First-principles data

Ge₂N₂O [Cmc2₁, #36], uniaxially strained by -2% along [010] | DFT-r2SCAN | lattice parameter a 9.371 Å | b 5.659 Å | cell parameter along the c axis 5.126 Å | density ρ 4.625 g/cm3 | mean NN distance 1.784 Å | shortest N nearest-neighbour distance 1.822 Å [lab value: Ge2N2O (Cmc21): a = 9.312, b = 5.755, c = 5.105 Å (diffraction, on the paper's own axes)]
Mg₂SrAs₂ [P3̄m1, #164], uniaxially strained by +4.5% along [0001] | DFT-PBEsol | lattice parameter a 4.365 Å | cell parameter along the c axis 7.673 Å | density ρ 3.752 g/cm3 | mean NN distance 2.772 Å | shortest As nearest-neighbour distance 2.659 Å | longest As–neighbour distance in the first coordination sphere 2.794 Å
CsZnTlF4 [I4mm], +2% uniaxial strain along [001] | DFT-r2SCAN | lattice parameter a 4.163 Å | cell parameter along the c axis 14.91 Å | density ρ 6.152 g/cm3 | mean NN distance 2.261 Å | shortest Tl nearest-neighbour distance 2.779 Å | longest Tl–neighbour distance in the first coordination sphere 2.945 Å
Pt₃Ir₆ZrHf₂ [C2/m, #12], under biaxial strain of -0.75% in the (001) plane | DFT-r2SCAN | lattice parameter a 9.573 Å | b 5.597 Å | cell parameter along the c axis 6.891 Å | density ρ 19.67 g/cm3 | mean NN distance 2.770 Å | shortest Zr nearest-neighbour distance 2.772 Å
Nb₂O₅ [C2/m, #12], uniaxially strained by -0.8% along [100] | DFT-r2SCAN | lattice parameter a 8.277 Å | b 6.810 Å | cell parameter along the c axis 5.421 Å | density ρ 3.657 g/cm3 | mean NN distance 1.851 Å | shortest O nearest-neighbour distance 1.812 Å [lab value: unstrained Nb2O5 (phase not stated): density = 4.55 g/cm³]
Zr₂Sc₈CdMg [I4/mmm, #139] | DFT-r2SCAN | lattice parameter a 4.579 Å | cell parameter along the c axis 27.16 Å | density ρ 3.959 g/cm3 | mean NN distance 3.165 Å | shortest Mg nearest-neighbour distance 3.131 Å | longest Mg–neighbour distance in the first coordination sphere 3.238 Å
Cu2GeS3 [Imm2] | DFT-PBEsol | lattice parameter a 3.744 Å | b 11.04 Å | cell parameter along the c axis 5.220 Å | density ρ 4.557 g/cm3 | mean NN distance 2.240 Å [lab value: Cu2GeS3 (β, cubic, F-43m): density = 4.36 g/cm³ (calculated from X-ray cell)]
pyrite-type GeN₂ [Pa3̄, #205] | DFT-r2SCAN | lattice parameter a 4.678 Å | density ρ 6.529 g/cm3 | mean NN distance 1.639 Å [lab value: a = 4.67 Å]
Pb2SnSTe2 [P3m1] | DFT-r2SCAN | lattice parameter a 4.448 Å | cell parameter along the c axis 10.98 Å | density ρ 7.241 g/cm3 | mean NN distance 3.059 Å | shortest Pb nearest-neighbour distance 2.938 Å | longest Pb–neighbour distance in the first coordination sphere 3.353 Å
NbTi [Cmmm, #65] | DFT-PBEsol | lattice parameter a 4.498 Å | b 4.617 Å | cell parameter along the c axis 3.228 Å | density ρ 6.974 g/cm3 | mean NN distance 2.768 Å
Mg3Zn2Se2Te3 [R3m], +2% biaxial strain in the (10-10) plane | DFT-PBEsol | lattice parameter a 4.259 Å | cell parameter along the c axis 54.40 Å | density ρ 4.260 g/cm3 | mean NN distance 2.605 Å | shortest Mg nearest-neighbour distance 2.599 Å | longest Mg–neighbour distance in the first coordination sphere 2.825 Å
OsYNaH₆ [F4̄3m, #216], at a pressure of 12 GPa | DFT-r2SCAN | lattice parameter a 6.737 Å | density ρ 6.694 g/cm3 | mean NN distance 1.848 Å | shortest Os nearest-neighbour distance 1.696 Å | longest Os–neighbour distance in the first coordination sphere 1.696 Å | relative volume variation -11.94 %
CaGeN [P4/nmm, #129] | DFT-r2SCAN | lattice parameter a 3.644 Å | cell parameter along the c axis 7.169 Å | density ρ 4.420 g/cm3 | mean NN distance 2.011 Å | shortest N nearest-neighbour distance 1.832 Å | longest N–neighbour distance in the first coordination sphere 1.832 Å
β-BeO, uniaxially strained by -0.5% along [001] | DFT-r2SCAN | lattice parameter a 4.617 Å | cell parameter along the c axis 2.672 Å | density ρ 2.916 g/cm3 | mean NN distance 1.611 Å | shortest Be nearest-neighbour distance 1.611 Å | longest Be–neighbour distance in the first coordination sphere 1.674 Å [lab value: unstrained BeO (β, P42/mnm): a = 4.75, c = 2.74 Å (high-temperature phase, prepared at 2100 C, X-ray diffraction); unstrained BeO (β, tetragonal, P42/mnm): density = 2.69 g/cm³ (theoretical density, high-temperature phase)]
Ir₅Ru [Cmmm, #65], under biaxial strain of +1% in the (001) plane | DFT-r2SCAN | lattice parameter a 3.871 Å | b 11.62 Å | cell parameter along the c axis 3.803 Å | density ρ 20.63 g/cm3 | mean NN distance 2.701 Å | shortest Ru nearest-neighbour distance 2.708 Å
CdMg₃SSeTe₂ [Cm, #8], at a pressure of 2 GPa | DFT-r2SCAN | lattice parameter a 8.639 Å | b 8.635 Å | cell parameter along the c axis 7.418 Å | density ρ 4.070 g/cm3 | mean NN distance 2.549 Å | shortest Mg nearest-neighbour distance 2.445 Å
GaZnAgSr [R3m, #160] | DFT-r2SCAN | lattice parameter a 4.453 Å | cell parameter along the c axis 16.58 Å | density ρ 5.783 g/cm3 | mean NN distance 2.791 Å
Ga₂CrS₄ [P3̄m1, #164] | r²SCAN+rVV10 | lattice parameter a 3.667 Å | cell parameter along the c axis 12.15 Å | density ρ 3.753 g/cm3 | mean NN distance 2.296 Å | shortest Cr nearest-neighbour distance 2.478 Å | longest Cr–neighbour distance in the first coordination sphere 2.478 Å [lab value: Ga2CrS4 (spinel, Fd-3m): density = 4.31 g/cm³ (X-ray density)]
ordered Sn₀.₂₅Si₀.₇₅ [Pmmn, #59], uniaxially strained by -1.5% along [010] | DFT-r2SCAN | lattice parameter a 4.033 Å | b 7.961 Å | cell parameter along the c axis 5.774 Å | density ρ 3.636 g/cm3 | mean NN distance 2.392 Å | shortest Sn nearest-neighbour distance 2.560 Å
MoHgO₄ [C2/c, #15] | DFT-r2SCAN (remark: doubtful: two programs disagree under PBEsol) | lattice parameter a 11.28 Å [lab value: a = 11.282, b = 6.055, c = 5.154 Å (structure determination, on the paper's own axes)]
cubic ZrN, under biaxial strain of -0.8% in the (111) plane | DFT-r2SCAN | lattice parameter a 4.573 Å | density ρ 7.310 g/cm3 | mean NN distance 2.286 Å | shortest Zr nearest-neighbour distance 2.286 Å | longest Zr–neighbour distance in the first coordination sphere 2.286 Å | perpendicular strain ε_⊥ along the (111) normal 0.722 % [lab value: unstrained ZrN (Fm-3m): density = 7290 kg/m³ (theoretical pore-free density); unstrained ZrN (NaCl type, Fm-3m): a = 4.567 Å]
TaPO₅ [P4/nmm, #129] | DFT-HSE06 | lattice parameter a 6.455 Å | cell parameter along the c axis 4.008 Å | density ρ 5.805 g/cm3 | mean NN distance 1.604 Å
Cu2SiS3 [Cmc21], +2.25% biaxial strain in the (010) plane | DFT-r2SCAN | lattice parameter a 11.15 Å | b 6.243 Å | cell parameter along the c axis 6.178 Å | density ρ 3.880 g/cm3 | mean NN distance 2.186 Å | shortest Cu nearest-neighbour distance 2.292 Å [lab value: Cu2SiS3 (high-temperature form, Cmc21): a = 3.684, c = 6.004 Å (298 K, on the paper's own axes); unstrained Cu2SiS3 (high-temperature form, Cmc21): density = 3.81 g/cm³]
Cu₃Mg₃S₄Te₂ [P3m1, #156], at a pressure of 2 GPa | DFT-r2SCAN | lattice parameter a 3.857 Å | cell parameter along the c axis 20.26 Å | density ρ 4.116 g/cm3 | mean NN distance 2.367 Å | shortest S nearest-neighbour distance 2.249 Å | longest S–neighbour distance in the first coordination sphere 2.368 Å
Ti₃C₂N [P3̄m1, #164], uniaxially strained by +1.6% along [11̄00] | DFT-r2SCAN | lattice parameter a 3.070 Å | cell parameter along the c axis 7.429 Å | density ρ 5.022 g/cm3 | mean NN distance 2.134 Å | shortest N nearest-neighbour distance 2.159 Å | longest N–neighbour distance in the first coordination sphere 2.189 Å
LiAlGe [F-43m] | DFT-PBEsol | lattice parameter a 5.956 Å | density ρ 3.350 g/cm3 | mean NN distance 2.579 Å [lab value: a = 5.98 Å (cubic, X-ray diffraction)]
MgPd₂Pt₂ [Immm, #71] | DFT-r2SCAN | lattice parameter a 2.797 Å | b 3.932 Å | cell parameter along the c axis 13.83 Å | density ρ 13.70 g/cm3 | mean NN distance 2.743 Å | average bond length from Mg to its 12 closest atoms 2.776 Å
MoN [P63/mmc], -0.5% uniaxial strain along [0001] | DFT-r2SCAN | lattice parameter a 2.850 Å | cell parameter along the c axis 11.33 Å | density ρ 9.162 g/cm3 | mean NN distance 2.154 Å | shortest Mo nearest-neighbour distance 2.136 Å | longest Mo–neighbour distance in the first coordination sphere 2.208 Å [lab value: unstrained MoN (hexagonal): density = 9.2 g/cm³ (298 K)]
LaGaAl3 [Fmm2] | DFT-PBEsol | lattice parameter a 6.034 Å | b 6.036 Å | cell parameter along the c axis 11.12 Å | density ρ 4.747 g/cm3 | mean NN distance 2.699 Å | average bond length from La to its 16 closest atoms 3.386 Å
ordered Zr₀.₅Ti₀.₅Zn₂ [F4̄3m, #216] | DFT-r2SCAN | lattice parameter a 7.222 Å | density ρ 7.064 g/cm3 | mean NN distance 2.698 Å | shortest Ti nearest-neighbour distance 2.994 Å | longest Ti–neighbour distance in the first coordination sphere 3.127 Å
Al₃GaBAs₅ [R3m, #160], under biaxial strain of -1.5% in the (0001) plane | DFT-HSE06 | lattice parameter a 3.840 Å | cell parameter along the c axis 48.41 Å | density ρ 4.320 g/cm3 | mean NN distance 2.321 Å | shortest Ga nearest-neighbour distance 2.393 Å | longest Ga–neighbour distance in the first coordination sphere 2.438 Å
InGeScTe₃ [C2, #5] | DFT-r2SCAN | lattice parameter a 7.470 Å | b 13.58 Å | cell parameter along the c axis 4.204 Å | density ρ 5.794 g/cm3 | mean NN distance 2.935 Å | average bond length from Sc to its 6 closest atoms 2.991 Å